Calculated properties

cubic CsMoF3 (space group Pm-3m) | PBEsol | longitudinal sound velocity v_l (polycrystalline): 4.506 km/s | polycrystalline transverse sound velocity: 2.031 km/s | θ_D from elastic constants: 272.4 K
antimony(III) telluride, sheet, +1.5% equibiaxial in-plane strain | PBE (remark: without LO-TO splitting) | highest Γ-point phonon frequency: 164 cm^-1
monoclinic BaSrHfZrO6 (space group P2/m), pressure: 8 GPa | MACE-MPA-0+D3(BJ) (machine-learned potential) | mean atomic volume: 13.8 A^3/atom
monoclinic In2ScAlN4 (space group Cm) | PBE | lowest optical phonon frequency at Γ (imaginary shown as negative): 103.5 cm^-1
orthorhombic In2AlN2As (space group Imm2) | MACE-MPA-0 (machine-learned potential) | enthalpy of formation: -0.27 eV atom⁻¹
WMoO6, sheet, +0.8% equibiaxial in-plane strain | PBE (remark: doubtful) | EA: 6.80 eV
cubic palladium ditelluride (space group Pa-3), pressure: 2 GPa | PBEsol | mean atomic volume: 23.4 A^3/atom [measured: PdTe2 (P-3m1) at ambient pressure: volume 23.90 Å³/atom (113 K, diffraction)]
trigonal selenium (space group P3_121), (0001) plane strained biaxially by +1.5% | LDA | harmonic mean of the directional hole effective masses: 0.193 m₀ | strain energy: 1.136 meV per atom | direction-averaged in-plane stress σ_ip (positive for tension): 0.604 GPa [measured: unstrained Se (trigonal, P3121): hole mass 1.4 m_e (density-of-states)]
trigonal CdZnS2 (space group P3m1), (0001) plane strained biaxially by +4.5% | GLLB-SC | CBM effective mass: 0.17 m₀
rhombohedral InAl3As4 (space group R3m), (0001) plane strained biaxially by -1.6% | SevenNet-l3i5 (machine-learned potential) | mean atomic volume: 24.6 A^3/atom
Na3Cr3GeO8 (space group P2/m), +2% uniaxial strain along [010], other dimensions held | PBEsol | net magnetic moment μ: 0.20 μB/atom
3C-SiC (space group F-43m) | PBE+D3(BJ) (remark: doubtful: it includes the strain energy of another functional's geometry) | energy relative to wurtzite: -3.41 meV per atom
tetragonal manganese telluride (space group I-4m2) | PBEsol | length of lattice vector a: 4.392 Å | lattice parameter c: 6.003 Å | volumetric mass density: 5.235 g/cm^3 | average nearest-neighbor distance ⟨d_NN⟩: 2.660 Å [measured: MnTe (hexagonal, P63/mmc): density 6 g/cm³ (298 K)]
trigonal nickel(II) bromide (space group P-3m1), pressure: 3 GPa | LDA | net magnetic moment μ: 0.66 μB/atom
cubic barium selenide (space group Fm-3m), in the unit cell of SrSe | GW (G0W0@PBE) | calculated bandgap: 2.73 eV [measured: unstrained BaSe (Fm-3m): band gap 3.7 eV]
trigonal Sn4GeSiO8 (space group P3m1) | PBEsol | enthalpy of formation: -1.48 eV atom⁻¹
rhombohedral HfZr3S8 (space group R-3m), pressure: 7.5 GPa | PBE | electronic density of states near the Fermi level (within about 0.4 eV): 0.242 states/eV per atom
tetragonal La2AuO4 (space group I4/mmm) | WC | calculated bandgap: 0.00 eV
rhombohedral Al2AsSb (space group R3m) | PBEsol | lowest optical phonon frequency at Γ (imaginary shown as negative): 56.35 cm^-1
rhombohedral PbTiI6 (space group R3) | PET-OMat-S+D3(BJ) (machine-learned potential) | mean atomic volume: 38.7 A^3/atom
trigonal CdHgZn2S4 (space group P3m1) | Stillinger-Weber (force field) (remark: without LO-TO splitting) | highest Γ-point phonon frequency: 449 cm^-1
CrBr2 (space group C2/m), at 3 GPa | HSE06 (remark: not the ground state) | net magnetic moment μ: 1.33 μB/atom
Fe3NiB2 (space group Fmm2) | PBE | net magnetic moment μ: 0.98 μB/atom
orthorhombic GeSi2O6 (space group C222), (001) in-plane biaxial strain of -1.5%, no out-of-plane cell relaxation | PBEsol | calculated bandgap: 4.72 eV